{"formula": "gamma-trititanium pentoxide", "xc": "MACE-MPA-0 (machine-learned potential)", "volume [Å³/atom]": 10.8, "experiment": "volume 10.68 Å³/atom (300 K, diffraction)"}
{"formula": "orthorhombic C3H5N3O8", "sg": "Cmc21, #36", "case": "pressurized to 4 GPa", "xc": "r2SCAN+D3(BJ)", "longest distance from C to its first shell of neighbours [Å]": 1.083, "change in volume [%]": -13.91}
{"formula": "hexagonal Bi2FeNb6", "sg": "P-62m, #189", "xc": "r2SCAN+rVV10", "formation energy [eV/atom]": 0.14}
{"formula": "trigonal Ni2Ru5Si4", "sg": "P3m1, #156", "xc": "GGA-PBEsol", "formation energy [eV/atom]": -0.36}
{"formula": "tetragonal GaCd2CuS4", "sg": "I-42m, #121", "xc": "r²SCAN", "volume [Å³/atom]": 21.9}
{"formula": "rhombohedral AgCs2Fr3SbP", "sg": "R3m, #160", "xc": "PET-MAD-S 1.6 (machine-learned potential)", "formation energy [eV/atom]": -0.39}
{"formula": "Y6ScAlN8", "sg": "P2/m", "xc": "MACE-MPA-0 (machine-learned potential)", "lowest optical phonon at the zone centre (negative if imaginary) [cm⁻¹]": -139.0}
{"formula": "FeSn2TaO8", "sg": "Immm", "xc": "GGA-PBEsol", "remark": "not the ground state; without LO-TO splitting", "highest zone-center phonon frequency [cm-1]": 786}